Simulation summary

tetragonal GaAl2N3 in I-4m2 by DFT (PBEsol) => cell parameter a 3.127 Å, c lattice constant 13.21 Å, density ρ 4.258 g/cm^3, mean NN distance 1.903 Å
tetragonal AlBN2 in P-4m2, +4.5% biaxial strain in the (001) plane by DFT (PBEsol) => cell parameter a 2.922 Å, c lattice constant 3.994 Å, density ρ 3.205 g/cm^3, mean NN distance 1.730 Å, shortest B–neighbor distance in the first coordination shell 1.686 Å, maximum distance from B to its first-shell neighbors 1.686 Å
greenockite (cadmium(II) sulfide), +1% biaxial strain in the (0001) plane by DFT (PBEsol) => cell parameter a 4.171 Å, c lattice constant 6.657 Å, density ρ 4.784 g/cm^3, mean NN distance 2.535 Å, shortest Cd–neighbor distance in the first coordination shell 2.535 Å, maximum distance from Cd to its first-shell neighbors 2.536 Å; vs experiment: unstrained CdS (greenockite, hexagonal, P63mc): density = 4.82 g/cm³; unstrained CdS (wurtzite, P63mc): a = 4.135, c = 6.749 Å (from (10-10) surface unit mesh, LEED intensity analysis)
Al3P2As in I-4m2 by DFT (PBEsol) => cell parameter a 3.920 Å, c lattice constant 16.60 Å, density ρ 2.836 g/cm^3, mean NN distance 2.389 Å
hexagonal niobium diboride by DFT (PBEsol) => cell parameter a 3.094 Å, c lattice constant 3.292 Å, density ρ 6.967 g/cm^3, mean NN distance 2.001 Å, shortest Nb–neighbor distance in the first coordination shell 2.429 Å, maximum distance from Nb to its first-shell neighbors 2.429 Å; vs experiment: a = 3.089, c = 3.303 Å (AlB2 type (C32), ideal composition, X-ray diffraction), density = 6.98 g/cm³ (hexagonal)
anti-NiAs-type niobium mononitride by DFT (PBEsol) => cell parameter a 2.959 Å, c lattice constant 5.506 Å, density ρ 8.505 g/cm^3, mean NN distance 2.194 Å; vs experiment: a = 2.968, c = 5.549 Å (δ', anti-NiAs type, 298 K); NbN (phase not stated): density = 8.26 g/cm³ (pycnometry)
antiperovskite Ca3NSb, -2% biaxial strain in the (111) plane by DFT (PBEsol) => cell parameter a 4.761 Å, density ρ 3.941 g/cm^3, mean NN distance 2.571 Å, shortest Ca–neighbor distance in the first coordination shell 2.381 Å, maximum distance from Ca to its first-shell neighbors 2.381 Å, strain component in the direction normal to (111) 0.874 %; vs experiment: unstrained Ca3NSb (Pm-3m): a = 4.854 Å (powder X-ray diffraction)
CuAu-I GaAlAs2, +0.8% uniaxial strain along [001] by DFT (PBEsol) => cell parameter a 4.001 Å, c lattice constant 5.705 Å, density ρ 4.483 g/cm^3, mean NN distance 2.456 Å, shortest As–neighbor distance in the first coordination shell 2.456 Å, maximum distance from As to its first-shell neighbors 2.458 Å
hcp Y in P63/mmc, at 1 GPa by DFT (PBEsol) => cell parameter a 3.563 Å, c lattice constant 5.556 Å, density ρ 4.834 g/cm^3, mean NN distance 3.457 Å, shortest Y–neighbor distance in the first coordination shell 3.457 Å, maximum distance from Y to its first-shell neighbors 3.563 Å; vs experiment: Y (hcp, P63/mmc) at ambient pressure: density = 4.47 g/cm³ (293 K); Y (α, hcp, P63/mmc) at ambient pressure: a = 3.645, c = 5.731 Å (298 K)
Pt2Si in I4/mmm, at 1.5 GPa by DFT (PBEsol) => cell parameter a 3.922 Å, c lattice constant 5.929 Å, density ρ 15.23 g/cm^3, mean NN distance 2.458 Å, shortest Pt–neighbor distance in the first coordination shell 2.458 Å, maximum distance from Pt to its first-shell neighbors 2.965 Å; vs experiment: Pt2Si (ZrH2 type, I4/mmm) at ambient pressure: a = 3.93, c = 5.92 Å; Pt2Si (α, ZrH2 type, I4/mmm) at ambient pressure: density = 15.196 g/cm³ (at 34 at.% Si, X-ray density)
ferroselite (iron diselenide) by DFT (PBEsol) => cell parameter a 4.726 Å, unit cell dimension b 5.694 Å, c lattice constant 3.549 Å, density ρ 7.435 g/cm^3, mean NN distance 2.330 Å, average distance between Se and its 4 nearest neighbours 2.395 Å; vs experiment: a = 4.8 Å (oP6, on the paper's own axes), density = 7.134 g/cm³ (ferroselite, 298 K, X-ray cell volume)
Tc in Fm-3m by DFT (PBEsol) => cell parameter a 3.829 Å, density ρ 11.58 g/cm^3, mean NN distance 2.708 Å; vs experiment: Tc (hex, P63/mmc): density = 11.5 g/cm³